orthorhombic GaCsOS [Pmm2] by MACE-MPA-0 (machine-learned potential) → E_f -1.1 eV per atom
chalcopyrite LiInTe2 [I-42d] by r2SCAN → bulk modulus K 26 GPa
calcite-type CoCO3, -1.5% uniaxial strain along [0001] by PBE → mean atomic volume 9 Å³/atom; vs measured: unstrained CoCO3 (R-3c): volume 9.37 Å³/atom (diffraction)
rhombohedral Cu4Ni [R-3m] by PET-OMat-S (machine-learned potential) → lowest zone-center optical phonon frequency (negative if imaginary) 69.78 cm-1
L10 FeNi [P4/mmm], +1% uniaxial strain along [100] by LDA → density of states N(E) averaged over approximately E_F ± 0.2 eV 0.728 states/eV per atom, Fermi-surface average of v_F 4.030 10⁵ m/s, spin polarisation near the Fermi level -8.27 %, highest spin moment of any atom 2.361 μB, strain-induced change in total energy 0.970 meV atom⁻¹, applied uniaxial stress (σ > 0 for tension) 3.223 GPa; vs measured: unstrained Fe0.5Ni0.5 (alloy, Fm-3m): ordered moment 2.54 μB (single crystal, for Fe, 300 K, disordered, neutron scattering)
cubic Nb4CN3 [Pm-3m] by PET-OMat-S (machine-learned potential) → lowest zone-center optical phonon frequency (negative if imaginary) -241.1 cm-1
ScSb3Te6, free-standing 2D crystal by PBEsol (remark: doubtful) → VBM depth below vacuum 5.3 eV
Mn2HgPb [P4/mmm] by PBEsol (remark: not the ground state) → magnetic moment 2.0 μB per atom
cubic BaCuH3 [Pm-3m] by PBEsol → D_calc 5.843 g cm⁻³, average nearest-neighbor distance ⟨d_NN⟩ 2.095 Å, cell length a 3.870 Å, average nearest-neighbor distance at the 6-coordinate Cu site 1.935 Å
ScCu4In3O8 [C2/m], +0.8% biaxial strain in the (001) plane by PBE → mean atomic volume 14 Å³/atom
tetragonal ordered PbS0.25Se0.75 [P4/mmm], -3% uniaxial strain along [001] by GFN1-xTB (tight binding) (remark: without LO-TO splitting) → highest phonon wavenumber at q = 0 (without LO–TO splitting) 269 cm-1
tetragonal ZrPbO3 [P4mm], -1.5% biaxial strain in the (001) plane by RPBE → calculated bandgap energy 2.3 eV